Compound & Symmetry & Case & Method & Result & measured \\
\hline
P4Ta3V & Pmm2, #25 & - & DFT-PBE & D_calc 9.697 g/cm3; mean nearest-neighbour (NN) spacing 2.480 Å; a-axis length 3.285 Å; b-axis lattice constant 6.580 Å; c-axis lattice parameter 5.685 Å; ⟨d⟩ from the Ta site to its 6 NNs 2.529 Å & - \\
AuC2CrO6 & R-3, #148 & - & DFT (LDA) & D_calc 6.013 g/cm3; mean nearest-neighbour (NN) spacing 1.467 Å; a-axis length 4.691 Å; c-axis lattice parameter 16.04 Å; ⟨d⟩ from the Cr site to its 6 NNs 1.949 Å & - \\
ordered YIn0.5Ga0.5S3 & P-6m2, #187 & - & DFT-PBEsol & D_calc 3.966 g/cm3; mean nearest-neighbour (NN) spacing 2.510 Å; a-axis length 4.221 Å; c-axis lattice parameter 15.05 Å; mean distance between the S site and its first-shell neighbors 2.573 Å & - \\
BGa5P6 & P3m1, #156 & - & DFT-PBEsol & D_calc 4.045 g/cm3; mean nearest-neighbour (NN) spacing 2.250 Å; a-axis length 3.744 Å; c-axis lattice parameter 18.44 Å; ⟨d⟩ from the B site to its 4 NNs 2.169 Å & - \\
KBiGe2O6 & I-42m & - & DFT-r2SCAN & D_calc 7.454 g/cm3; mean nearest-neighbour (NN) spacing 2.029 Å; a-axis length 5.315 Å; c-axis lattice parameter 7.718 Å; ⟨d⟩ from the Ge site to its 6 NNs 1.910 Å & - \\
MgO6PbSc2 & P-6m2, #187 & - & DFT-PBE & D_calc 5.386 g/cm3; mean nearest-neighbour (NN) spacing 2.058 Å; a-axis length 3.600 Å; c-axis lattice parameter 11.47 Å; ⟨d⟩ from the Mg site to its 5 NNs 2.036 Å & - \\
ordered CdGeS0.5Se0.5Te & Pm, #6 & - & rev-vdW-DF2 & D_calc 6.064 g/cm3; mean nearest-neighbour (NN) spacing 2.746 Å; a-axis length 4.236 Å; b-axis lattice constant 4.108 Å; c-axis lattice parameter 11.59 Å; β (conventional cell) 91.43 ° & - \\
Br4Cu2Hg & I-42m, #121 & - & DFT-r2SCAN & D_calc 5.572 g/cm3; mean nearest-neighbour (NN) spacing 2.479 Å; a-axis length 5.648 Å; c-axis lattice parameter 12.10 Å; ⟨d⟩ from the Br site to its 3 NNs 2.526 Å & - \\
ordered Sc0.75Al0.25N & P-43m, #215 & uniaxially strained by +1.5% along [110] & DFT-r2SCAN & D_calc 3.348 g/cm3; mean nearest-neighbour (NN) spacing 2.003 Å; shortest Sc–neighbor distance in the first coordination shell 2.098 Å; maximum first-shell bond length around scandium 2.112 Å; average Poisson strain -0.535 % & - \\
Ge2TiV & Pmmm, #47 & - & DFT-PBEsol & D_calc 6.888 g/cm3; mean nearest-neighbour (NN) spacing 2.560 Å; a-axis length 3.496 Å; b-axis lattice constant 3.742 Å; c-axis lattice parameter 4.498 Å; ⟨d⟩ from the Ge site to its 12 NNs 2.778 Å & - \\
B2 AlRu & Pm-3m & - & DFT-PBE & D_calc 7.823 g/cm3; mean nearest-neighbour (NN) spacing 2.604 Å; a-axis length 3.007 Å; ⟨d⟩ from the Al site to its 8 NNs 2.604 Å & density = 7.95 g/cm³ (B2), a = 2.992 Å (diffraction) \\
C15 TaCo2 & Fd-3m & +2.4% uniaxial strain along [001] & DFT-PBE & D_calc 12.89 g/cm3; mean nearest-neighbour (NN) spacing 2.502 Å; shortest Co–neighbor distance in the first coordination shell 2.363 Å; maximum first-shell bond length around cobalt 2.401 Å; average Poisson strain -0.718 % & unstrained TaCo2 (α, MgZn2 type, P63/mmc): density = 12.73 g/cm³ (X-ray density, X-ray diffraction) \\
zinc-blende NNb & F-43m, #216 & - & DFT-PBEsol & D_calc 6.756 g/cm3; mean nearest-neighbour (NN) spacing 2.044 Å; a-axis length 4.719 Å; min. NN distance for Nb 2.044 Å & NNb (NaCl type, Fm-3m): density = 8.371 g/cm³ (298 K, theoretical, from lattice constants) \\
O6Pb2SnZr & Amm2, #38 & - & DFT-PBE & D_calc 8.210 g/cm3; mean nearest-neighbour (NN) spacing 2.157 Å & - \\
AlCu & Pm-3m, #221 & - & DFT (LDA) & D_calc 6.017 g/cm3; mean nearest-neighbour (NN) spacing 2.532 Å; a-axis length 2.923 Å; min. NN distance for Cu 2.532 Å & AlCu (body-centered orthorhombic): density = 5.13 g/cm³ \\
BGaIn2N4 & Pmm2, #25 & - & rev-vdW-DF2 & D_calc 5.003 g/cm3; mean nearest-neighbour (NN) spacing 1.753 Å; a-axis length 3.127 Å; b-axis lattice constant 6.686 Å; c-axis lattice parameter 5.814 Å; ⟨d⟩ from the In site to its 3 NNs 2.061 Å & - \\
CSiSn2 & P-6m2, #187 & - & rev-vdW-DF2 & D_calc 4.732 g/cm3; mean nearest-neighbour (NN) spacing 2.618 Å; a-axis length 4.534 Å; c-axis lattice parameter 5.469 Å; ⟨d⟩ from the Sn site to its 3 NNs 2.618 Å & - \\
WVS2Te2 & P-6m2 & - & PBE+D3(BJ) & D_calc 7.613 g/cm3; mean nearest-neighbour (NN) spacing 2.547 Å; a-axis length 3.268 Å; c-axis lattice parameter 13.07 Å; ⟨d⟩ from the V site to its 6 NNs 2.660 Å & - \\
Ca2TiSnO6 & Pmm2 & - & DFT-PBEsol & D_calc 4.544 g/cm3; mean nearest-neighbour (NN) spacing 2.007 Å; a-axis length 3.914 Å; b-axis lattice constant 7.788 Å; c-axis lattice parameter 4.109 Å; ⟨d⟩ from the Ca site to its 12 NNs 2.823 Å & - \\
CNZr2 & P4/mmm, #123 & P4/mmm site ordering, fraction of unlike pairs = 22% & DFT-PBE & D_calc 6.870 g/cm3; mean nearest-neighbour (NN) spacing 2.297 Å; a-axis length 3.289 Å; c-axis lattice parameter 13.98 Å & - \\
CGaGeNb & P3m1, #156 & - & DFT-PBE & D_calc 5.866 g/cm3; mean nearest-neighbour (NN) spacing 2.215 Å; a-axis length 3.351 Å; c-axis lattice parameter 14.40 Å; mean distance between the Nb site and its first-shell neighbors 2.049 Å & - \\
InAl2P3 & I-4m2 & - & DFT (LDA) & D_calc 3.355 g/cm3; mean nearest-neighbour (NN) spacing 2.388 Å; a-axis length 3.940 Å; c-axis lattice parameter 16.68 Å; ⟨d⟩ from the P site to its 4 NNs 2.413 Å & - \\
Hg4SeTe3 & R-3m & - & DFT-PBE & D_calc 9.423 g/cm3; mean nearest-neighbour (NN) spacing 3.008 Å; a-axis length 4.275 Å; c-axis lattice parameter 42.23 Å; ⟨d⟩ from the Hg site to its 6 NNs 3.032 Å & - \\
PtCoSi4 & R-3m & - & DFT-PBE & D_calc 6.996 g/cm3; mean nearest-neighbour (NN) spacing 2.341 Å; a-axis length 3.909 Å; c-axis lattice parameter 19.71 Å; ⟨d⟩ from the Pt site to its 8 NNs 2.497 Å & - \\